Simulation summary

compound	space group	case	expt.	method	average volume per atom [A^3/atom]
C₁₂H₈O₂S	C2/c	-	volume 10.61 Å³/atom (173 K, diffraction)	r2SCAN+D3(BJ)	10
Ag₅Y	C2/m	-	-	DFT (r2SCAN)	19
Pd₇Zr	Fm-3m	at 3 GPa	-	GFN1-xTB (tight binding)	16
WSe₃	P4/mbm	-	-	PET-OMAD-S (machine-learned potential)	35